Simulation summary

formula; space group; case; lab value; functional; remark; result
rhombohedral PbMgSe2; R-3m, No. 166; -; -; r2SCAN+rVV10; -; net moment 0.00 μB per atom
CaCdS2; P3m1; -; -; DFT (r2SCAN); -; volume 24.7 Å³ per atom
orthorhombic KFePtO4; Pmmn, No. 59; -; -; r2SCAN+U; -; bulk modulus 77 GPa
rhombohedral AlSi4C4N; R3m, No. 160; -; -; an optimally tuned hybrid; -; calculated band gap 1.38 eV
monoclinic Li3MgGeP3; Cc, No. 9; bands: hse06, direction: fastest, kelvin: 300, field: 100, length: 50; -; ensemble Monte Carlo (on r2SCAN's valleys corrected by HSE06); with couplings borrowed from higher states; "mean velocity of electrons over their first 50 nm at 100 kV/cm 1.62 10⁷ cm/s; electron mobility along the field by Monte Carlo 390 cm²/(V s)"
monoclinic PtHfS4; P2/m, No. 10; -; -; r2SCAN+rVV10; -; "shear modulus 24 GPa; Young's modulus 59 GPa"
cubic Sr2AlIrO6; Fm-3m, No. 225; -; -; DFT (r2SCAN); -; bulk modulus 189 GPa
Re6IrB3; P63mc; -; -; time-dependent r2SCAN; -; main peak of electron energy loss by TDDFT 29.2 eV
NiRu(BO3)2; R-3; temperature: 300; -; Boltzmann equation in r2SCAN+U; -; "mean width of the phonons, as a share of their frequency, at 300 K by the Boltzmann equation in r2SCAN+U 0.94 %; share of the lattice thermal conductivity that is tunnelling between modes at 300 K by the Boltzmann equation in r2SCAN+U 1.55 %"
orthorhombic Ca3B7C13; Pmm2, No. 25; element: B, hole: whole; -; r2SCAN, with a whole hole; -; "first inflection of the B K edge with a whole hole 187.5 eV; first peak of the B K edge with a whole hole 188.0 eV; cross-section at the first peak of the B K edge with a whole hole 1.972 Mb; tallest peak of the B K edge with a whole hole 195.7 eV"
Al2O2Se; Cmc21; -; -; r2SCAN+rVV10; -; net moment 0.00 μB per atom
hexagonal Li3SrC16(BO3); P-6m2, No. 187; -; -; DFT (r2SCAN); -; energy of formation -0.71 eV per atom
(10-12)-oriented hexagonal ScHf2N3 surface; P6_3mc, No. 186; -; -; DFT (r2SCAN); -; surface energy 2.25 J/m²
orthorhombic BaZn(O2)2; F222, No. 22; -; -; hybrid DFT (HSE06); -; net moment 0.00 μB per atom
rhombohedral PtS2; R-3m, No. 166; -; PtS2 (P-3m1): volume 18.26 Å³/atom (diffraction); HSE06+D3; -; volume 18.7 Å³ per atom
tetragonal Pt2TiO6; P4_2/mnm, No. 136; -; -; r2SCAN+U, Reuss's bound at 300 K; -; Reuss bulk modulus at 300 K by r2SCAN+U 245.6 GPa
orthorhombic Sc4GaO; Cmcm, No. 63; -; -; DFT (r2SCAN); -; "density 4.16 g/cm³; energy above competing phases 99 meV/atom; cohesive energy 4.90 eV/atom; states at Fermi level 0.64 per eV per atom"
orthorhombic Cd2PI; Pna2_1, No. 33; temperature: 300; -; r2SCAN+rVV10; -; lattice thermal conductivity along c at 300 K by the Boltzmann equation in r2SCAN 0.63 W/(m K)
NaNbO2; P63/mmc; -; -; DFT (r2SCAN); without LO-TO splitting; top optical phonon 698 cm⁻¹
hexagonal Cu2V2Te3; P6_3/mmc, No. 194; -; -; DFT (r2SCAN); -; energy of formation -0.30 eV per atom
monoclinic Tl2CuCdScTe4; Cm, No. 8; -; -; hybrid DFT (HSE06); -; calculated band gap 1.08 eV
CaMnF4; I41/a; -; -; DFT (r2SCAN); -; "density 3.67 g/cm³; energy above competing phases 19 meV/atom; cohesive energy 5.02 eV/atom"
(1 1 2)-oriented orthorhombic MgNbB4 surface; Pmma, No. 51; -; -; DFT (r2SCAN); -; work function 4.29 eV
tetragonal TlBiSe2; P4/mmm, No. 123; -; -; r2SCAN+rVV10; -; "shear modulus 22 GPa; Young's modulus 59 GPa"
MnNb3Se6; P6322; -; -; phonons alone in PBEsol, with the spins held in order, at 300 K; -; phonon-limited resistivity at 300 K 100.02 μΩ cm
(0001)-oriented hexagonal ThCoSi surface; P6_3/mmc, No. 194; -; -; DFT (r2SCAN); -; surface energy 1.55 J/m²
(11-24)-oriented NiAs-type MgS surface; -; -; -; DFT (r2SCAN); -; ionization potential 5.60 eV
orthorhombic Au3Si4P4H; Cmc2_1, No. 36; -; -; DFT (r2SCAN); -; energy of formation -0.19 eV per atom
tetragonal TlYTe4; I4/mcm, No. 140; temperature: 300; -; Boltzmann equation in PET-MAD, on a structure that the potential relaxed and DFT didn't; -; "mean lattice thermal conductivity at 300 K by the Boltzmann equation in a learned potential 0.54 W/(m K); lattice thermal conductivity in its best direction at 300 K by the Boltzmann equation in a learned potential 0.70 W/(m K); lattice thermal conductivity in its worst direction at 300 K by the Boltzmann equation in a learned potential 0.23 W/(m K); ratio of the best direction's lattice thermal conductivity to the worst's at 300 K by the Boltzmann equation in a learned potential 2.98; mean lattice thermal conductivity with one isotope of each element at 300 K by the Boltzmann equation in a learned potential 0.55 W/(m K); mean width of the phonons, as a share of their frequency, at 300 K by the Boltzmann equation in a learned potential 4.61 %"
(10-14)-oriented rhombohedral YNi4In3O14 surface; R-3m, No. 166; nonmagnetic calculation; -; r2SCAN+U; may be polar; surface energy 1.82 J/m²
(1 1 0)-oriented tetragonal TcAlGe surface; I4mm, No. 107; -; -; DFT (r2SCAN); -; work function 4.20 eV
CaPr2Ni2; P-6m2; -; -; DFT (r2SCAN); -; volume 29.2 Å³ per atom